GeSi2O6 (C2), -2.4% biaxial strain in the (001) plane by PBEsol => a 8.451 angstrom, b lattice parameter 4.801 angstrom, length of lattice vector c 5.549 angstrom, mass per unit volume 3.316 g/cc, average nearest-neighbor distance 1.634 angstrom, minimum first-shell coordination distance d_min of Ge 1.738 angstrom
CdSnO2 (P4mm) by r2SCAN+D3(BJ) => a 3.886 angstrom, length of lattice vector c 4.420 angstrom, mass per unit volume 6.545 g/cc, average nearest-neighbor distance 2.185 angstrom, minimum first-shell coordination distance d_min of Sn 2.169 angstrom, longest Sn bond length in the first coordination shell 2.169 angstrom
W2Mo5N7 (P-6m2) by r²SCAN => a 2.865 angstrom, length of lattice vector c 20.03 angstrom, mass per unit volume 11.03 g/cc, average nearest-neighbor distance 2.173 angstrom, minimum first-shell coordination distance d_min of N 2.154 angstrom, longest N bond length in the first coordination shell 2.230 angstrom
Cu2CoNi (Fm-3m), under 6 GPa pressure by PBEsol => a 5.528 angstrom, mass per unit volume 9.621 g/cc, average nearest-neighbor distance 2.394 angstrom, average distance from the Cu site to its 8 nearest neighbors 2.394 angstrom
W2SeTe3, sheet, +3% uniaxial strain in its plane, at right angles to a shortest lattice vector by PBE => a 3.473 angstrom, b lattice parameter 6.219 angstrom, average nearest-neighbor distance 2.651 angstrom, vertical distance between the top and bottom atoms 3.669 angstrom, minimum first-shell coordination distance d_min of Se 2.566 angstrom, longest Se bond length in the first coordination shell 2.573 angstrom
In2PAs (R3m), biaxial ε_∥ = -2.4%, (11-20) plane by PBE => a 4.236 angstrom, length of lattice vector c 20.54 angstrom, mass per unit volume 5.130 g/cc, average nearest-neighbor distance 2.571 angstrom, minimum first-shell coordination distance d_min of In 2.548 angstrom, longest In bond length in the first coordination shell 2.635 angstrom
MgZnO2 (P3m1), biaxial ε_∥ = +3.6%, (0001) plane by PBE => a 3.419 angstrom, length of lattice vector c 4.967 angstrom, mass per unit volume 4.019 g/cc, average nearest-neighbor distance 2.022 angstrom, minimum first-shell coordination distance d_min of Mg 2.020 angstrom, longest Mg bond length in the first coordination shell 2.024 angstrom
indium(I) bromide (InBr) (Cmcm), uniaxially strained by +2% along [100] by rev-vdW-DF2 => a 4.600 angstrom, b lattice parameter 12.31 angstrom, length of lattice vector c 4.568 angstrom, mass per unit volume 4.998 g/cc, average nearest-neighbor distance 3.026 angstrom, minimum first-shell coordination distance d_min of In 3.026 angstrom [experiment: InBr (Cmcm): a = 4.46, b = 12.39, c = 4.73 Å (diffraction, on the paper's own axes); unstrained InBr (orthorhombic, Cmcm): density 4.96 g/cm³ (298 K)]
Ru2PtAg (P3m1) by r²SCAN => a 2.747 angstrom, length of lattice vector c 27.29 angstrom, mass per unit volume 14.11 g/cc, average nearest-neighbor distance 2.668 angstrom, minimum first-shell coordination distance d_min of Ag 2.747 angstrom, longest Ag bond length in the first coordination shell 2.916 angstrom
Cs4Mg3CoF12 (R-3m) by PBE+U => a 6.174 angstrom, length of lattice vector c 29.94 angstrom
Sb2Se3 (Pnma), -1.5% uniaxial strain along [001] by PBE+D3(BJ) => a 11.74 angstrom, b lattice parameter 4.006 angstrom, length of lattice vector c 11.14 angstrom, mass per unit volume 6.090 g/cc, average nearest-neighbor distance 2.697 angstrom, minimum first-shell coordination distance d_min of Se 2.646 angstrom [experiment: Sb2Se3 (Pnma): a = 11.77, b = 3.962, c = 11.62 Å (diffraction, on the paper's own axes); unstrained Sb2Se3 (Pnma): density 5.81 g/cm³ (300 K)]
rhombohedral lanthanum gallate (R-3c), biaxial ε_∥ = +1.5%, (0001) plane by PBEsol => a 5.609 angstrom, length of lattice vector c 13.14 angstrom, mass per unit volume 7.140 g/cc, average nearest-neighbor distance 2.078 angstrom, minimum first-shell coordination distance d_min of La 2.413 angstrom, longest La bond length in the first coordination shell 2.413 angstrom [experiment: unstrained LaGaO3 (R-3c): a = 5.543, c = 13.433 Å (diffraction); unstrained LaGaO3 (perovskite, Pnma): density 7.208 g/cm³ (from unit-cell volume)]